| crystal | symmetry | case | measured | method | remark | result |
|---|---|---|---|---|---|---|
| ilmenite-type MnGeO3 | R-3 | - | MnGeO3 (Pbca): volume 12.20 Å³/atom (diffraction) | rigid-ion Morse (force field) | - | mean atomic volume 11 A^3/atom |
| hexagonal molybdenum mononitride (MoN) | P6₃/mmc, No. 194 | +2% biaxial strain in the (0001) plane | unstrained MoN (hexagonal): density 9.18 g/cm³ (theoretical density) | GGA-PBEsol | - | a 2.886 Å; lattice constant c 11.18 Å; D_calc 9.060 g/cm^3; average distance from each atom to its closest neighbor 2.161 Å; minimum first-shell coordination distance d_min of Mo 2.147 Å; longest Mo–neighbour distance in the first coordination sphere 2.202 Å |
| 10H-silicon carbide | P3m1, No. 156 | +3.6% uniaxial strain along [1-100] | unstrained SiC (6H, P63mc): electron mass 0.61 m_e | GGA-PBE | - | effective mass of electrons 0.43 m_e |
| rhombohedral Li₃Co₃MnO₈ | R3̄m, No. 166 | - | - | PBE+U | - | magnetization M 0.2 μB per atom |
| orthorhombic NbRuCo | Imma, No. 74 | - | - | GGA-PBE | doubtful: it includes the strain energy of another functional's geometry | formation energy per atom -0.1 eV per atom |
| tetragonal Ru₈CuAl₇ | I4/mmm, No. 139 | - | - | PET-OMat-S (machine-learned potential) | - | formation energy per atom -0.5 eV per atom |
| cubic ordered Sn₀.₇₅Si₀.₂₅C | P4̄3m, No. 215 | -0.8% biaxial strain in the (001) plane | - | HSE06@PBE | - | calculated band gap 2.3 eV |
| trigonal Cu₂Sb₂Se₅ | P3̄m1, No. 164 | - | - | PBE+D3(BJ) | doubtful | density of states within about 0.2 eV of the Fermi energy 0.585 states/eV per atom |
| TaGe | P63/mmc | - | - | DFT-LDA | - | density of states within about 0.2 eV of the Fermi energy 0.846 states/eV per atom; mean Fermi velocity ⟨v_F⟩ 4.054 10⁵ m/s |
| orthorhombic Sr₂Zr₂O₃S₃ | Pmmm, No. 47 | - | - | GGA-PBE | - | a 4.744 Å; b lattice parameter 5.140 Å; lattice constant c 8.147 Å; D_calc 4.195 g/cm^3; average distance from each atom to its closest neighbor 2.419 Å |
| Cu2In5 | I4/mmm | at 2 GPa | - | GGA-PBE | - | a 3.258 Å; lattice constant c 27.92 Å; D_calc 7.856 g/cm^3; average distance from each atom to its closest neighbor 2.957 Å; minimum first-shell coordination distance d_min of In 2.827 Å; longest In–neighbour distance in the first coordination sphere 3.380 Å |
| HfSnO4 | Cmmm | +0.5% biaxial strain in the (001) plane | - | PET-OMat-S (machine-learned potential) | - | E_strain 0.600 meV per atom; average in-plane stress (tensile positive) 1.524 GPa |
| cubic perovskite SRO | - | - | SrRuO3 (Pnma): longitudinal speed of sound 6.312 km/s (polycrystal, 295 K, experimental column of Table IV), transverse speed of sound 3.083 km/s (polycrystal, 295 K, experimental column of Table IV); SrRuO3 (orthorhombic distorted perovskite, Pnma): Debye temperature 368 K (ceramic, calorimetric, thermal relaxation calorimetry) | MACE-MPA-0 (machine-learned potential) | - | longitudinal wave speed c_L in a polycrystal 6.313 km s⁻¹; transverse wave speed c_T in a polycrystalline solid 3.059 km s⁻¹; Debye temperature from elastic wave velocities 439.6 K |
| orthorhombic ordered Cd₀.₇₅Zn₀.₂₅S₀.₇₅Se₀.₂₅ | Ima2, No. 46 | - | - | PET-OMat-S (machine-learned potential) | - | polycrystalline shear modulus in the Voigt-Reuss-Hill approximation 20.13 GPa; aggregate Young's modulus Y (VRH) 53.66 GPa; highest Γ-point phonon frequency of the simulation cell 279.7 cm^-1; ΔE vs. R3m order 1.027 meV per atom |
| CaCu5-type YCo₅ | - | -1.5% biaxial strain in the (0001) plane, other dimensions held | unstrained YCo5 (CaCu5 type, P6/mmm): saturation moment per atom 1.37 μB (1.4 K) | DFT-LDA | - | magnetization M 1.0 μB per atom |
| rhombohedral TiGaO₃ | R3c, No. 161 | on the lattice of TiInO3 | - | GGA-PBEsol | - | average distance from each atom to its closest neighbor 2.001 Å; ⟨d⟩ from the Ga site to its 6 NNs 2.185 Å |